First-principles data

Li2O (dilithium oxide) (space group Fm-3m) by DD-RSH-CAM => theoretical maximum gap around the Fermi energy 9.121 eV, theoretical ε(lowest unoccupied) − ε(highest occupied) 9.121 eV; vs lab value: band gap = 8.0 eV
2H-SiC (space group P63mc), Be substituting for Si, 1 in 24 by r2SCAN meta-GGA => theoretical maximum gap around the Fermi energy 2.539 eV, theoretical ε(lowest unoccupied) − ε(highest occupied) 0.000 eV; vs lab value: undoped SiC (2H, P63mc): band gap = 3.2 eV
LiNbO2 (lithium niobite) (space group P6_3/mmc), W_Nb defect, 1 in 8 by r²SCAN+rVV10 => theoretical maximum gap around the Fermi energy 1.675 eV, theoretical ε(lowest unoccupied) − ε(highest occupied) 0.000 eV
chalcopyrite copper indium selenide, Sc_In defect, 1 in 8 by r²SCANh => theoretical maximum gap around the Fermi energy 0.957 eV, theoretical ε(lowest unoccupied) − ε(highest occupied) 0.957 eV; vs lab value: undoped CuInSe2 (chalcopyrite, I-42d): band gap = 1.04 eV (single crystal, 300 K, spectroscopic ellipsometry)
ZrI4 (zirconium(IV) iodide) (space group C2/c) by HSE06+D3(BJ) => theoretical maximum gap around the Fermi energy 2.659 eV, theoretical ε(lowest unoccupied) − ε(highest occupied) 2.659 eV
2H delafossite CuYO2, vanadium substitutional on Cu, 1 in 8 by DD-RSH-CAM (remark: doubtful) => theoretical maximum gap around the Fermi energy 1.911 eV; vs lab value: undoped CuYO2 (phase not stated): optical gap = 3.5 eV
Zn6S5Se (space group P31m) by r²SCAN+D4 => theoretical maximum gap around the Fermi energy 2.645 eV, theoretical ε(lowest unoccupied) − ε(highest occupied) 2.645 eV
NbBr2I2 (space group Immm), Te substituting for I (site 1 of 2), 1 in 16 by optB88-vdW (remark: doubtful) => theoretical maximum gap around the Fermi energy 0.332 eV